Simulation summary

At the hybrid DFT (HSE06) level, ordered In₀.₅Ga₀.₅N in R3m (pressure: 16 GPa) shows a calculated electronic band gap of 1.6 eV. Experimentally, In0.5Ga0.5N (alloy, wurtzite, P63mc) has a band gap of 1.75 eV (film, 295 K, optical absorption).
At the hybrid DFT (HSE06) level, Nb₂PtPd₃ in Pmm2 shows a calculated electronic band gap of 0.0 eV.
At the DFT (r2SCAN) level, MgCu₂SiSeTe₃ in Cm shows a calculated electronic band gap of 1.0 eV.
At the DFT-PBEsol level, Sc₆CuAuIn₄ in I4/mmm (biaxially strained by +3% in the (001) plane) shows a calculated electronic band gap of 0.0 eV.